Simulation summary

hybrid DFT (HSE06) gives the (010) CuNa2F4 surface (P21/c) (top layer F, then Na, from the bulk band edges) an ionization potential of 7.30 eV. r2SCAN+rVV10 gives the (100) surface plane of smirnite (Bi2O5Te) (top layer 2 O, then Bi, from the bulk band edges) an ionization potential of 5.63 eV. hybrid DFT (HSE06) gives the (100) cesium silver bismuth bromide double perovskite surface (top layer a half-occupied layer of Cs2Br2, then AgBiBr4, from the bulk band edges) an ionization potential of 5.06 eV. In the lab, Cs2AgBiBr6 (cubic double perovskite, Fm-3m) shows an ionisation energy of 5.75 eV (film, UPS). hybrid DFT (HSE06) gives the (010) orthorhombic silver aluminate surface (top layer O, then AgAl, from the bulk band edges) an ionization potential of 7.38 eV. hybrid DFT (HSE06) gives the (001) tetragonal trirutile Ta2CrO6 surface (top layer a half-occupied layer of CrO2, then TaO2, from the bulk band edges) an ionization potential of 4.94 eV. DFT (r2SCAN) gives the (112) Sr7GeN6 surface (Pbcn) (top layer 2 Sr (out of Sr3N), then SrN (out of Sr3N) and Sr, from the bulk band edges) an ionization potential of 2.13 eV. hybrid DFT (HSE06) gives the (001) lutetium oxybromide surface (P4/nmm) (top layer Br, then Lu, from the bulk band edges) an ionization potential of 7.87 eV. DFT (r2SCAN) gives the (10-1) surface of CaBi2O4 (C2/m) (ending in O over O and Bi, from the bulk band edges) an ionization potential of 6.32 eV.